NiAgCu4Al2 [R3m], -0.8% uniaxial strain along [11-20] by EAM (force field) -> volume 14.1 A^3/atom
tetragonal SnGe [I-4m2, no. 119], pressure: 4 GPa by DFT-PBEsol -> volume 21.4 A^3/atom
InSe, atomically thin sheet by hybrid DFT (HSE06) -> valence band maximum below the vacuum level 6.46 eV
NiAs-type SnCu [P63/mmc], at 6 GPa by DFT-PBEsol -> DOS within ~0.2 eV of EF 0.310 states/eV per atom, ⟨vF⟩ 11.70 10⁵ m/s, Drude plasma energy ħω_p averaged over directions 8.379 eV, in-plane Drude plasma frequency 8.737 eV, c-axis unscreened plasma energy 7.614 eV, ρ × λ (directional average) 8.825 10⁻¹⁶ Ω m²
tetragonal Cd2SSe [P-4m2, no. 115], (110) biaxial strain, ε = +3% by PBE+D3(BJ) -> calculated energy band gap 0.52 eV
HfZr2TiO8 [Pm], -1% uniaxial strain along [001] by DFT-PBEsol -> longest O bond length in the first coordination shell 2.157 angstrom, mean ε_trans 0.425 %
monoclinic ZrGeSiO6 [P2, no. 3] by hybrid DFT (HSE06) -> calculated lowest direct band-gap energy E_dir 6.431 eV
monoclinic Ge4SSe2Te [Pm, no. 6] by PW91 (remark: doubtful) -> effective mass of electrons 0.23 m₀
hexagonal InGaS2 [P-6m2, no. 187] by PET-OMAD-S+D3(BJ) (machine-learned potential) -> formation enthalpy -0.64 eV atom⁻¹
orthorhombic TaNbMoSi6 [P222_1, no. 17], P2221 ordered phase, 100% dissimilar pairs by DFT-PBEsol -> calculated energy band gap 0.00 eV
δ-AuSn [P6_3/mmc, no. 194], uniaxially strained by +2% along [11-20] by LAK -> volume 25.1 A^3/atom [experiment: unstrained AuSn (P63/mmc): volume 22.35 Å³/atom (diffraction)]
tetragonal PbSi2C3 [I-4m2, no. 119] by DFT-PBEsol -> lattice parameter a 3.267 angstrom, c-axis length 14.10 angstrom, density ρ 6.606 g/cc, mean NN distance 1.963 angstrom
LiNiPO4 [Pnma] by PBE+U -> lattice parameter a 10.15 angstrom, unit-cell edge length b 5.914 angstrom, c-axis length 4.719 angstrom [experiment: a = 10.032, b = 5.852, c = 4.678 Å (olivine, powder XRD, on the paper's own axes)]
hexagonal Cs2Zn3N2S [P6/mmm, no. 191] by AM05 -> minimum optical phonon frequency ω_min at the Γ point (imaginary modes negative) -114.9 cm^-1
Ca3AsSb [Pmm2], +1% biaxial strain in the (001) plane by vdW-DF-cx -> volume 35.9 A^3/atom
tetragonal Sr2TiNbO6 [P4/mmm, no. 123], pressure: 4 GPa by DFT-PBEsol -> DOS within ~0.2 eV of EF 0.192 states/eV per atom
trigonal Mo4SeS [P-3m1, no. 164] by DFT (LDA) (remark: doubtful: it includes the strain energy of another functional's geometry) -> formation enthalpy 0.04 eV atom⁻¹
orthorhombic TaV3O8 [Amm2, no. 38], uniaxially strained by -1% along [010] by DFT-PBEsol -> DOS within ~0.4 eV of EF 0.405 states/eV per atom, spin polarization around the Fermi energy 79.88 %, largest local spin magnetic moment μ_spin 1.613 Bohr magnetons, energy relative to the unstrained structure 0.574 meV per atom, uniaxial stress σ (positive in tension) -1.494 GPa
monoclinic Ga4SeS3 [Pm, no. 6] by DFT-PBEsol -> calculated energy band gap 1.65 eV
Cu2Sb-type MnAlGe [P4/nmm] by DFT-PBEsol -> volume 14.4 A^3/atom [experiment: volume 15.15 Å³/atom (diffraction)]
Zn6TeSe5 [R32], on the lattice of Mn6TeSe5 by DFT-PBE (remark: doubtful) -> DOS within ~0.4 eV of EF 0.118 states/eV per atom
monoclinic SnGe6SeTe6 [Cm, no. 8] by DFT-PBEsol -> effective mass of electrons 0.31 m₀
ZrTe2, sheet, on the lattice of TiTe2 by DFT-PBE -> work function Φ 4.70 eV
tetragonal RbAgCuBr4 [P4_2/mmc, no. 131] by r2SCAN+D3(BJ) -> DOS within ~0.4 eV of EF 0.174 states/eV per atom